{"compound": "Cs7KF8", "space_group": "Fm-3m", "method": "GGA-PBEsol", "mixing enthalpy with respect to Fm-3m CsF and Fm-3m KF [meV/atom]": 12.61}
{"compound": "Zr2SSe3", "space_group": "Cm, #8", "system": "two-dimensional crystal, 1 layer thick", "method": "r2SCAN+D3(BJ)", "VBM depth below vacuum [eV]": 6.07}
{"compound": "Ag3SBr", "space_group": "R3", "system": "Se substituting for Br, 14.3% Se", "method": "r2SCAN meta-GGA", "computed largest energy gap near the Fermi level [eV]": 0.897, "computed occupied-unoccupied gap [eV]": 0.000, "observed": "Ag3SBr (cubic anti-perovskite, Pm-3m): band gap 0.97 eV (film, photothermal deflection spectroscopy)"}
{"compound": "rutile SnO2", "space_group": "P4_2/mnm, #136", "method": "RPBE+D3", "average volume per atom [Å³/atom]": 12.6, "observed": "volume 11.92 Å³/atom (diffraction)"}